DFT results

## BiSb (bismuth antimonide) (P6_3mc, hexagonal)
RPBE results
mean Fermi velocity: 3.741 10⁵ m/s

## beta-GaSe (P63/mmc)
HSE06@PBE results
calculated band gap: 1.58 eV
lab value: band gap 2.0 eV

## ZnCl2 (zinc chloride), 2D sheet
HSE06 hybrid DFT results
ionization potential: 8.86 eV

## Ca2Si (dicalcium silicide) (P6_3/mmc, hexagonal)
GGA-PBE results
volume: 26.2 Å³ per atom

## CrGa4 (C2/m), +1% biaxial strain in the (001) plane
DFT-LDA results
net moment: 0.00 μB per atom

## HgZnCl4, 2D sheet
revPBE results
ionization potential: 7.45 eV

## rock-salt PbTe (Fm-3m), +1.2% uniaxial strain along [001]
r2SCAN meta-GGA results
energy relative to the unstrained cell: 1.671 meV/atom
uniaxial stress, positive in tension: 1.291 GPa

## Tl2MnNb6O18 (P-3m1, trigonal)
PBE+U results
energy of formation: -2.71 eV per atom

## SnPtS2Se2 (Pm, monoclinic)
HSEsol results
calculated smallest direct gap: 1.083 eV

## Ta4Mo2RuCo (R-3m, rhombohedral), (0001) in-plane biaxial strain of -2%
GGA-PBEsol results
calculated band gap: 0.00 eV

## Pt (Fm-3m)
BLYP results
volume: 16.6 Å³ per atom
lab value: volume 15.09 Å³/atom (diffraction)

## FeCo2Ni (Cmmm), -1% biaxial strain in the (001) plane
DFT-LDA results
density of states within about 0.2 eV of the Fermi level: 0.936 states/eV per atom
mean Fermi velocity: 2.946 10⁵ m/s
spin polarisation near the Fermi level: -68.95 %
largest spin moment on one atom: 2.684 μB

## TiHfCN (R3m, rhombohedral)
GGA-PBE results
lattice constant a: 3.156 Å
lattice constant c: 15.41 Å
density: 9.458 g/cm³
mean distance to the nearest neighbour: 2.209 Å
shortest distance from Ti to its first shell of neighbours: 2.179 Å
longest distance from Ti to its first shell of neighbours: 2.216 Å

## MnFe3 (P2/m, monoclinic)
MEAM (force field) results
remark: without LO-TO splitting
top optical phonon: 272 cm⁻¹

## NiAl2 (Fm-3m, cubic)
MACE-MPA-0 (machine-learned potential) results
volume: 15.2 Å³ per atom

## CdZnO2 (P-4m2, tetragonal), (100) in-plane biaxial strain of -1%
GGA-PBE results
lattice constant c: 4.918 Å
density: 6.038 g/cm³
mean distance to the nearest neighbour: 2.062 Å
shortest distance from Cd to its first shell of neighbours: 2.213 Å
longest distance from Cd to its first shell of neighbours: 2.215 Å
strain normal to the (100) plane: 1.071 %